* InAlTe3 (Cm): HSEsol calculated band gap 0.00 eV
* Ta4FeS8 (F-43m): r2SCAN net moment 0.32 μB per atom
* titanium orthosilicate (Cmmm), +3% biaxial strain in the (001) plane, other dimensions held: PET-MAD-S 1.6 (machine-learned potential) lowest optical phonon at the zone centre (negative if imaginary) -41.29 cm⁻¹
* ScGa2AlO6 (R3): PBE mean electron mass 0.36 electron masses
* Ti2TaVSi4 (Pmm2): PET-OMat-S (machine-learned potential) lowest optical phonon at the zone centre (negative if imaginary) 38.84 cm⁻¹
* CoNiGeSi (P2_1), -1% biaxial strain in the (100) plane: MS2 density of states at the Fermi level 0.459 states/eV per atom
* FeRhPtAl (Pmmm), at 1.5 GPa: r2SCAN+rVV10 net moment 0.98 μB per atom
* Ge3Si5C4 (Pm), -0.8% biaxial strain in the (100) plane: LDA density of states within about 0.4 eV of the Fermi level 0.176 states/eV per atom
* GeSi4C5 (I-4m2): r2SCAN+D3(BJ) (remark: doubtful) hole mass (harmonic mean over directions) 0.456 m_e
* SrLaPd4As4 (C2/m): PBEsol lattice constant a 11.17 Å, lattice constant b 4.317 Å, lattice constant c 8.638 Å, density 8.228 g/cm³, mean distance to the nearest neighbour 2.672 Å, β of the conventional cell 112.8 °
* ordered Ge0.625Si0.375 (R3m), +3% biaxial strain in the (0001) plane: LDA strain normal to the (0001) plane -1.155 %
* Sn5Bi (R-3m): PBE density of states within about 0.2 eV of the Fermi level 0.444 states/eV per atom
* Sn5Si3 (P3m1): GFN1-xTB (tight binding) shear modulus (Hill average) 17.20 GPa, Young's modulus (Hill average) 47.35 GPa, elastic constant C11 83.20 GPa, elastic constant C12 48.95 GPa, elastic constant C13 51.28 GPa, elastic constant C33 114.5 GPa
* PbBrI (P3m1), +0.8% biaxial strain in the (0001) plane: GW (G₀W₀@PBE) calculated band gap 3.38 eV
* ordered Ge0.25Si0.75 (Imm2): HSE06@PBE calculated band gap 0.90 eV
* L10 NiFe (P4/mmm): LDA (VWN) net moment 1.55 μB per atom [expt.: Fe0.5Ni0.5 (alloy, Fm-3m): saturation moment per atom 1.69 μB (experimental value quoted from Swartzendruber et al.)]
* ordered Sn0.125Si0.875 (P3m1), +2.4% uniaxial strain along [0001]: MACE-MPA-0 (machine-learned potential) energy relative to the unstrained cell 5.860 meV/atom, uniaxial stress, positive in tension 3.462 GPa
* PbCdI4 (P4/mmm): PBE energy of formation -0.49 eV per atom
* TiNbCo4 (R-3m), +0.75% shear strain between [1-100] and [0001]: PET-OMat-S (machine-learned potential) energy relative to the unstrained cell 0.217 meV/atom, shear stress 0.732 GPa
* KPdIn (F-43m): LDA calculated band gap 0.00 eV
* hafnium ditelluride (P-3m1), -4.5% uniaxial strain along [1-100]: PBE+D3(BJ) lattice constant a 3.763 Å, lattice constant c 6.615 Å, density 8.645 g/cm³, mean distance to the nearest neighbour 2.841 Å, shortest distance from Hf to its first shell of neighbours 2.841 Å, longest distance from Hf to its first shell of neighbours 2.869 Å [expt.: unstrained HfTe2 (octahedral, P-3m1): a = 3.949, c = 6.651 Å (metal-rich sample)]
* ordered GaSe0.5S0.5, free-standing 2D crystal, +2% uniaxial strain along a shortest lattice vector: revTPSS mean electron mass 0.19 electron masses
* CaTi2S4 (C2/m): PBEsol energy of formation -1.66 eV per atom
* Rb2AgInBr6 (Fm-3m), +2.4% biaxial strain in the (001) plane, other dimensions held: PBEsol mean distance to the nearest neighbour 2.938 Å, shortest distance from Br to its first shell of neighbours 2.701 Å, longest distance from Br to its first shell of neighbours 2.858 Å